DFT results

Crystal; Symmetry; System; Theory; Remark; Theoretical band gap [eV]; measured
MgAl2Se4; P3m1, trigonal; -; HSEsol; -; 0.11; -
U3N4S; R-3m, rhombohedral; -; HSE06; -; 0.00; -
Fe2Pt2Al; I4/mmm, tetragonal; -; r2SCAN; -; 0.00; -
Cd2SnS4; Imma, orthorhombic; -; an optimally tuned hybrid with spin-orbit coupling; -; 1.42; -
NaFeIO6; P312, trigonal; -; r2SCAN; -; 0.73; -
Cs2Au4SbP; I-4m2; -; HSE06; -; 1.73; -
CaC2 (calcium carbide); I4/mmm, tetragonal; -; HSE06; -; 2.61; -
K2Se (potassium selenide); P42/mnm, tetragonal; -; HSE06; -; 2.30; -
CsBiOF2; Pnma; -; an optimally tuned hybrid with spin-orbit coupling; -; 5.38; -
B4AsP3; P-43m; -; r2SCAN; -; 1.37; -
Ni3S2; R32; -; PBEsol; -; 0.00; band gap 0 eV (a metal, no gap)
chalcopyrite magnesium silicon phosphide; I-42d, tetragonal; -; DD-r²SCANH; -; 2.23; band gap 2.34 eV (chalcopyrite, UV-vis-NIR transmittance)
BaCu2Ge2; C2/m, monoclinic; -; r2SCAN; -; 0.00; -
ScMnGa; P-62m; -; r2SCAN; -; 0.00; -
Lu2ZnHfO6; P21/c, monoclinic; -; r²SCANh; -; 5.65; -
CsGaI4; I-4; -; HSE06; -; 3.62; -
LiBaAlAs2; I-4m2; -; HSE06; -; 1.13; -
RbBi2ClF6; P-3m1; -; HSE06; -; 5.74; -
RbClO4 (rubidium perchlorate); Pnma, orthorhombic; -; HSE06; -; 7.74; -
PdRuF7; P21/m; -; r²SCAN+rVV10; -; 0.43; -
NaMoClF3; Cc, monoclinic; -; HSE06; -; 3.86; -
KAu3S2; P63mc, hexagonal; -; HSEsol; -; 2.88; -
Ag3Co(CN)6; P-31m; -; HSE06; -; 4.86; -
LiLaSi2O6; C2/c, monoclinic; -; TASK; -; 6.10; -
MgHfPt2Bi2; I-42d, tetragonal; -; r2SCAN; -; 0.00; -
K2COS2·2H2O; C2, monoclinic; -; HSE06; -; 3.99; -
Pr2Lu4O9; Cm, monoclinic; -; r2SCAN; 4f levels left out; 3.90; -
HgSnSe2; R-3m, rhombohedral; -; HSE06; -; 0.26; -
Th2PN2; C2/m; -; r2SCAN; -; 0.00; -
Li3CuCl4; P-43m, cubic; -; r2SCAN; -; 3.11; -
Nb2Ni2In; Cmmm; no spin; r2SCAN; -; 0.00; -
MoPt3; Pmmm, orthorhombic; -; r2SCAN; -; 0.00; -